DFT results

Compound, Symmetry, System, Method, Remark, Calculated smallest valence-to-conduction band gap at the same k-point [eV], lab value
orthorhombic K3Cl2Br, Immm, "(001) slab, 20.7 Å thick film", PBE0@PBE, -, 6.204, -
Ru2GeSi, P21, -, HSEsol, "doubtful: the step to a band edge, which was taken from another method's bands, may not hold here", 0.782, "RuSi0.5Ge0.5 (alloy, P213): band gap 0.2 eV (electrical transport)"
tetragonal SnCO4, I-4, -, HSE06@PBE, -, 4.864, -
GaAl3N4, Cm, -, HSE06@PBE, -, 4.661, "Al0.75Ga0.25N (alloy, wurtzite, P63mc): band gap 5.25 eV (film, 300 K, deep-UV photoluminescence)"
Sr2MgWO6, I4/m, -, GLLB-SC, -, 5.164, "optical gap 3.6 eV (at room temperature, from the onset of optical absorption)"
orthorhombic Mo2Se3Te, Pmc2_1, "two-dimensional (2D) nanosheet, thickness 1 layer", HSE06@PBE, -, 1.847, "Mo2Se3Te (alloy, P63/mmc): optical gap 1.42 eV (1 layer, photoluminescence peak)"
tetragonal BeZnO2, I-42d, "(110) slab, 4.6 Å thick film", HSE06@PBE, -, 4.503, -
monoclinic Mo2SSe3, C2/m, "two-dimensional (2D) nanosheet, thickness 1 layer", PBE0@PBE, -, 2.815, -
monoclinic Cd2ZnCl6, C2/m, -, LDA, -, 3.478, -
trigonal Cd2SSe, P3m1, "(11-20) slab, 6.3 Å thick film", HSE06@PBE, -, 2.687, -
orthorhombic Ga2AlAsSb2, Imm2, "(100) slab, 8.5 Å thick film", HSE, -, 1.216, -
tetragonal YOCl, P4/nmm, "(100) slab, 3.9 Å thick film", PBE0@PBE, -, 7.409, -
trigonal CaCd2As2, P-3m1, "(11-20) slab, 6.6 Å thick film", HSE, -, 0.826, -
hexagonal SiC, P-6m2, "two-dimensional (2D) nanosheet, N = 3 layers", HSE06@PBE, -, 2.800, "bulk SiC (3C, F-43m): smallest direct gap 6.0 eV (298 K)"
orthorhombic MgZn2O3, Cmc2_1, "(110) slab, 9.7 Å thick film", GGA-PBEsol, -, 1.814, "MgZn2O3 (alloy, P63mc): band gap 3.99 eV (film, optical transmission)"
trigonal Ge3SSeTe, P3m1, -, PBE0@PBE, -, 1.058, -
β-PtI2, P21/c, "(001) surface, 10.2 Å film", HSE06@PBE, -, 1.266, -
trigonal GaAlNAs, P3m1, "(11-20) slab, 5.3 Å thick film", GGA-PBEsol, -, 0.816, -
trigonal MgZnTe2, P3m1, -, PBE+D3, -, 1.473, -
orthorhombic PbHfS3, Pnma, -, HSE, -, 2.311, -
BaGeF6, R-3m, "(11-20) surface, 7.5 Å film", HSE06@PBE, -, 8.081, -
wurtzite AlP, P6_3mc, "(10-10) slab, 6.7 Å thick film", GGA-PBE, -, 2.136, bulk AlP (F-43m): smallest direct gap 3.56 eV (300 K)
tetragonal Na3VO4, I-42m, -, HSE, -, 5.756, -
rhombohedral Al2PSb, R3m, -, LAK, -, 1.002, -